First-principles data

Within GGA-PBE, Ge-site In in a sheet of ordered Sn₀.₅Ge₀.₅Se₂ (16.7% In doping) is found to have a thickness between the outermost atoms of 3.274 angstrom, a ⟨d⟩ from the doped site to its 6 NNs of 2.781 angstrom and a relative change in area per atom of 0.548 %.
A sheet of AsGaSe2Te (Cm) (1 layer) was studied in LDA (remark: doubtful), where its work function equals 5.5 eV.
KYC4 (C2/m) was studied in LDA, where its hole eff. mass (directional harmonic avg.) equals 2.696 m₀.
ordered WSe₁.₅S₀.₅ (Cm, no. 8) was studied in optB88-vdW, where its computed band gap equals 0.8 eV.
Within GGA-PBEsol, Nb-site Zr (site 4 of 4) in Nb₆AsP₅ (C2, no. 5) (site fraction 1/30) is found to have a computed E_LUMO − E_HOMO of 0.000 eV.
Al-site Ge (site 2 of 4) in ordered In₀.₂₅Ga₀.₂₅Al₀.₅N (Cm, no. 8) (site fraction 1/8) was studied in LDA, where its computed max. energy gap near EF equals 1.368 eV and its computed E_LUMO − E_HOMO equals 0.000 eV.
The (100) surface of PtAl2 (I4/mcm) (15.2 Å film) was studied in GGA-PBE, where its γ_surf equals 1.4 J/m².
Within GGA-PBE, SnGeSi₄ (Imm2, no. 44) is found to have a hole eff. mass (directional harmonic avg.) of 0.156 m₀.
Within GGA-PBE, Mg3AlBS6 (Pmn21) is found to have a computed band gap of 2.5 eV.
Fe6Co2PtNi3 (Amm2) was studied in GGA-PBEsol (remark: doubtful), where its spin polarization near the Fermi level equals -20.93 %.
Within GGA-PBEsol, a neutral N vacancy (next to 1 Ge and 3 Sn) in ordered Ge₀.₅Sn₂.₅N₄ (F4̄3m, no. 216) (periodic cell with 28 atoms) (remark: doubtful) is found to have a net spin magnetisation per cell of 0.405 μ_B and a largest on-site spin moment of 0.052 μ_B.
the (112̄0) ordered CdS₀.₈Se₀.₂ surface (R3m, no. 160) (film thickness 6.3 Å) was studied in GGA-PBE, where its γ_surf equals 0.4 J/m².
A nanosheet of MoSeTe (R3m, no. 160) (3 layers thick) was studied in LDA (remark: doubtful), where its ionization potential equals 3.8 eV.
Within MACE-MPA-0 (machine-learned potential), TiO₂ (P3₁21, no. 152) is found to have a V/N of 20 Å^3/atom. Experimentally, TiO2 (P42/mnm) has a volume of 10.41 Å³/atom (diffraction).
A nanosheet of ordered Hf₀.₅Zr₀.₅SnS₄ (Pm, no. 6) (2 layers thick) was studied in optB88-vdW, where its computed band gap equals 1.3 eV.
Within GGA-PBEsol, the (010) surface of Hf4ZrN5 (Immm) (6.8 Å film) is found to have a density of states N(E) averaged over approximately EF ± 0.2 eV of 0.353 states/eV per atom.